Calculated properties

We ran HSE06 on Ba2LaO3F in #129 (remark: without LO-TO splitting) and found that its ω_max(Γ) is 567 cm⁻¹. We ran r2SCAN on AgCuCdSnSeS3 in P1 (+1.5% biaxial strain in the (010) plane) and found that its largest Sn–ligand distance in the first coordination shell is 2.560 Å and its (010) out-of-plane strain is -1.889 %. We ran MACE-MPA-0 (machine-learned potential) on GeSi2 in #164 (ε_biax = -0.5% in the (0001) plane) and found that its strain energy is 0.613 meV per atom and its direction-averaged in-plane stress σ_ip (positive for tension) is -0.927 GPa. When Pb3SeTe2 in Immm (-1% biaxial strain in the (001) plane) is calculated with HSE06, the a-axis lattice constant is 4.475 Å, the b is 6.356 Å, the lattice constant c is 13.68 Å, the D_calc is 8.161 g/cc, the mean nearest-neighbor separation is 3.138 Å and the shortest Se nearest-neighbour distance is 3.093 Å. When CaIrAs in #187 is calculated with PBEsol+SOC (remark: doubtful: it includes the strain energy of another functional's geometry), the heat of formation is -0.66 eV/atom. We ran r2SCAN on Si2CGe in I-42d (-1.5% biaxial strain in the (001) plane) and found that its (001) out-of-plane strain is 1.116 %. When TaSe2H in R3m is calculated with DSH, the calculated energy gap is 2.49 eV. We ran HSE06+D3(BJ) on TaMo3Se7Te in #156 and found that its density of states N(E) averaged over approximately E_F ± 0.4 eV is 0.178 states/eV per atom, its polycrystalline shear modulus in the Voigt-Reuss-Hill approximation is 49.20 GPa, its modulus of elasticity (Hill average) is 118.5 GPa, its elastic modulus C11 is 202.2 GPa, its elastic modulus C12 is 50.21 GPa and its elastic modulus C13 is 15.02 GPa. When ordered Mg0.25Hg0.75S0.25Se0.5Te0.25 in #8 is calculated with HSE06, the calculated energy gap is 0.80 eV. We ran rSCAN on Ru2NiAl3 in Cmmm (on the lattice of Ru2PtAl3) and found that its density of states N(E) averaged over approximately E_F ± 0.2 eV is 0.248 states/eV per atom. We ran HSE06+D3(BJ) on LaAt3 in #63 and found that its compression modulus is 24 GPa. We ran optB88-vdW+U on ordered MgSn2S2.5Se0.5 in #25 (same cell size and shape as Mg2Pb4S5Se) and found that its calculated energy gap is 0.30 eV. When SrAg2Al2 in #139 is calculated with PET-MAD-S 1.6 (machine-learned potential) (remark: without LO-TO splitting), the ω_max(Γ) is 302 cm⁻¹. We ran r2SCAN on Rb2ZnO2 in #72 and found that its cell volume per atom is 18.8 Å³/atom. Experiment gives Rb2ZnO2 (P21/c) a volume of 21.15 Å³/atom (diffraction). We ran SOGGA on SnPb3F4Br4 in Cm and found that its electron effective mass m* is 0.34 m_0. When ordered Ba0.5Ca0.5VNiSb2 in #21 is calculated with PBEsol, the cell volume per atom is 22.6 Å³/atom. When V2Ru3Zn in #123 ([001] axis strained by -2.4%, remaining dimensions unchanged) is calculated with HSE12, the calculated energy gap is 0.00 eV. When CaNiGa6 in #123 (same cell size and shape as CaAuGa6) is calculated with PBEsol, the phonon-limited basal-plane resistivity at 300 K is 15.49 uOhm cm, the phonon-limited resistivity along the c axis at 300 K is 46.26 uOhm cm, the λ_e-ph is 0.546 and the electronic mean free path at T = 300 K is 7.379 nm. We ran HSE06 on V4CN in #12 (same cell size and shape as Ta4CN) and found that its calculated energy gap is 0.00 eV. We ran HSE06+D3 on SiSSe in C2/m (at 3 GPa) and found that its softest optical mode frequency at q = 0 (negative if unstable) is 83.06 cm⁻¹. When Mg2Cu3Ge in #166 is calculated with HSE06, the density of states N(E) averaged over approximately E_F ± 0.2 eV is 0.268 states/eV per atom. When TaP in I41md (-0.8% biaxial strain in the (001) plane) is calculated with Hartree-Fock+SOC, the cell volume per atom is 16.2 Å³/atom. We ran PBEsol on V3Cr2W7 in #71 (ε_biax = +2.4% in the (100) plane) and found that its density of states N(E) averaged over approximately E_F ± 0.4 eV is 0.541 states/eV per atom, its strain energy is 21.71 meV per atom and its direction-averaged in-plane stress σ_ip (positive for tension) is 9.598 GPa. We ran PBEsol on K2NaIrH6 in Fm-3m and found that its electron effective mass m* is 0.47 m_0.